First-principles data

Task: estimate the PBEsol result for YIn₂GaN₄ [I4/mmm] (remark: doubtful: it includes the strain energy of another functional's geometry).
Answer: E_form -0.4 eV/atom

Q: What does HSE06@PBE give for HfZr₂O₆ [I4/mmm]?
A: The calculated bandgap is 5.4 eV.

Q: What does PBEsol give for TaCoAl [Cmmm] (at 3 gigapascals)?
A: The cell volume per atom is 14 Å³ per atom.

Task: estimate the PBEsol result for SrSc₂TiO₆ [R32].
Answer: E_form -3.2 eV/atom

Q: What does MACE-MPA-0+D3(BJ) (machine-learned potential) give for ordered Mg₀.₅Zn₀.₅In₂O₄ [F4̄3m]?
A: The Hill shear modulus is 54.91 GPa, the Young's modulus (Voigt–Reuss–Hill average) is 145.3 GPa, the c11 is 189.9 GPa, the c12 is 110.3 GPa, the c44 is 68.16 GPa and the Poisson's ratio from the Hill-averaged bulk and shear moduli is 0.323.

Q: What does PBE+D4 give for an isolated sheet of AlPN₂ (biaxial in-plane strain ε = +0.8%) (remark: doubtful)?
A: The reciprocal of the direction-averaged inverse hole effective mass is 1.594 m_0.

Task: estimate the SevenNet-0+D3(BJ) (machine-learned potential) result for Zn4Se3Te [P3m1].
Answer: bulk modulus 60 GPa

Task: estimate the SevenNet-l3i5 (machine-learned potential) result for RuCo2PdSi8 [P4/mmm] (remark: doubtful: it relaxed to a cell whose proportions differ from the given one's by over 8%).
Answer: Hill shear modulus 32.53 GPa, Young's modulus (Voigt–Reuss–Hill average) 91.38 GPa, c11 205.8 GPa, c12 115.3 GPa, c13 148.9 GPa and c33 211.2 GPa

Q: What does LDA give for Ti₃W₂VN₆ [Amm2] (remark: doubtful: it includes the strain energy of another functional's geometry)?
A: The E_form is -1.5 eV/atom.

Q: What does HSE06@PBE give for CuPt-ordered Ga₀.₅Al₀.₅As (-3% strain applied along the [11̄00] axis)?
A: The calculated bandgap is 1.3 eV.

Task: estimate the LDA result for PtZnSeTe [P4/mmm].
Answer: density of states within about 0.2 eV of the Fermi energy 0.349 states/eV per atom and average Fermi velocity 9.442 10⁵ m/s

Task: estimate the PBE+U result for Ca₂NiReO₆ [I4/m].
Answer: unit-cell parameter a 5.435 Å and c 7.967 Å

Task: estimate the rev-vdW-DF2 result for cubic sodium molybdate (+0.5% strain applied along the [001] axis).
Answer: reciprocal of the direction-averaged inverse hole effective mass 5.907 m_0

Q: What does r2SCAN give for Au4NCl [I-4m2] (at 16 GPa)?
A: The cell volume per atom is 16 Å³ per atom.

Q: What does PBE give for double perovskite BYNO?
A: The unit-cell parameter a is 8.504 Å, the crystallographic density Dx is 5.967 g/cm3, the average distance from each atom to its closest neighbor is 2.231 Å, the shortest Y–neighbor distance in the first coordination shell is 2.245 Å and the longest Y–X distance (X = first-shell neighbor) is 2.245 Å.
In experiments on Ba2YNbO6 (Fm-3m), a = 8.432 Å (diffraction) and the density is 6.11 g/cm³.

Q: What does LDA give for Bi₂SbS₃ [P3̄m1] (at 1.5 gigapascals) (remark: doubtful)?
A: The N(EF) is 0.503 states/eV per atom.

Q: What does BLYP give for Li₄InGe [P6̄m2]?
A: The density of states within about 0.2 eV of the Fermi energy is 0.323 states/eV per atom.

Task: estimate the PBE result for cristobalite-like boron phosphate (ε = +1% along [100], all other strain components zero).
Answer: calculated bandgap 7.2 eV

Q: What does PBE give for ZrNb₂Mo₃N₆ [P3m1]?
A: The density of states within about 0.4 eV of the Fermi energy is 0.391 states/eV per atom.

Q: What does MACE-MPA-0 (machine-learned potential) give for MoSb [Pm3̄m]?
A: The cell volume per atom is 18 Å³ per atom.

Task: estimate the LDA result for rutile hafnia (+0.8% isotropic strain within the (001) plane).
Answer: calculated minimum vertical band gap 3.896 eV
Measurements on unstrained HfO2 (monoclinic, P21/c) find a smallest direct gap of 5.61 eV (powder, 300 K, diffuse reflectance).

Q: What does PBE give for NbTi₃O₈ [P2/m] (sheared by +3% between the [010] and [001] axes)?
A: The ΔE vs. the undeformed cell is 3.090 meV/atom and the shear stress component is 3.005 GPa.

Q: What does PBEsol give for wurtzite magnesium telluride [P6₃mc]?
A: The cell volume per atom is 33 Å³ per atom.
In experiments on it, the volume is 33.00 Å³/atom (diffraction).

Task: estimate the SevenNet-l3i5+D3(BJ) (machine-learned potential) result for ordered Ba₀.₅Sr₀.₅ZrO₃ [Imm2] (-3% isotropic strain within the (010) plane).
Answer: ΔE vs. the undeformed cell 29.69 meV/atom and half-trace of the in-plane stress tensor (compression negative) -11.29 GPa

Task: estimate the PBE result for an isolated sheet of phosphorus (biaxial in-plane strain ε = +1.6%).
Answer: average distance from each atom to its closest neighbor 2.237 Å, thickness between the outermost atoms 2.088 Å, shortest P–neighbor distance in the first coordination shell 2.237 Å and longest P–X distance (X = first-shell neighbor) 2.260 Å

Q: What does optB88-vdW give for K2CoI4 [P21/m] (+1.6% biaxial strain in the (001) plane)?
A: The net magnetization is 0.4 μB/atom.

Task: estimate the MACE-MPA-0 (machine-learned potential) result for orthorhombic-II zirconium dioxide.
Answer: cell volume per atom 11 Å³ per atom
When ZrO2 (P21/c) is measured, the volume is 11.74 Å³/atom (diffraction).

Task: estimate the r2SCAN result for hexagonal close-packed palladium (sheared by +4.5% between the [11̄00] and [0001] axes) (remark: without LO-TO splitting).
Answer: highest-frequency Γ mode without LO–TO splitting 215 cm⁻¹

Q: What does PBEsol give for HfTa₄NbC₆ [P3m1] (-1.2% strain applied along the [112̄0] axis)?
A: The mean transverse strain ε_trans is 0.296 %.

Q: What does optB88-vdW give for SnSi₂Ge₃ [P3m1]?
A: The density of states within about 0.2 eV of the Fermi energy is 0.035 states/eV per atom.

Q: What does PBE give for SnGeSeTe [R3m] (+3% uniaxial strain along [0001])?
A: The mean transverse strain ε_trans is -0.589 %.

Q: What does PBEsol give for MnZnTe2 [R3m] (remark: not the ground state)?
A: The crystallographic density Dx is 5.345 g/cm3, the average distance from each atom to its closest neighbor is 2.651 Å, the unit-cell parameter a is 4.350 Å, the c is 21.36 Å and the average distance from the Zn site to its 4 nearest neighbors is 2.649 Å.